Computed values

compound & symmetry & functional & result & lab value \\
\hline
V & P6/mmm & PBEsol & density of states within about 0.2 eV of the Fermi level 1.170 states/eV per atom; mean Fermi velocity 3.587 10⁵ m/s; Drude plasma energy (mean over directions) 6.261 eV; Drude plasma energy (in the basal plane) 5.167 eV; Drude plasma energy (along c) 8.013 eV; resistivity times mean free path, ρλ (mean over directions) 5.572 10⁻¹⁶ Ω m² & V (Im-3m): plasma energy = 4.9 eV (295 K, Drude fit), plasma energy = 5.29 eV (from infrared Drude fit, optical), plasma energy = 5.16 eV (Drude fit by eye to infrared optical constants) \\
IrPb & P6$_{3}$/mmc & PET-OMAD-S (machine-learned potential) & highest zone-centre vibration of the computed cell 159.3 cm⁻¹ & - \\